compound	symmetry	case	experiment	method	calculated E_gap [eV]
CdTe	No. 136	[001], [110] shear strain component = +3.38%	unstrained CdTe (β, F-43m): band gap = 1.44 eV (300 K)	DD-RSH-CAM	1.66
Pb2Mg6Se4Te3S	Fmm2	-	-	MS0	1.50
GaP	No. 166	[11-20], [1-100] shear strain component = +1.5%	unstrained GaP (F-43m): band gap = 2.26 eV (approximate)	WC+SOC	0.59
SrRuO3	I4/mcm	+2.4% biaxial strain in the (100) plane	unstrained SrRuO3 (Pnma): band gap = 0 eV (a metal, no gap)	DFT (PBEsol)	0.00
Ga5Sb2AsS3	No. 25	-	-	HSE06 hybrid DFT	0.93
Zr3ReAl3Si2	P-62m	+3% uniaxial strain along [0001], other dimensions held	-	HSE06 hybrid DFT	0.00
Al2LuLaO6	No. 123	-	-	DFT (PBEsol)	3.15
CaSbAsO6	No. 149	-	-	DFT (PBEsol)	3.14
Ga2SeTe2	R3m	-	Ga2SeTe2 (defect zincblende, vacancies without long-range order, F-43m): band gap = 1.27 eV (optical transmission and reflectance)	r²SCAN+rVV10	0.00
Cs2BaF4	I4/mmm	-	-	DFT (PBEsol)	5.13
Al2Zr5C3	No. 166	-	-	DFT (PBEsol)	0.00
Zn3Sn2HgO6	No. 99	-	-	DFT-LDA	0.00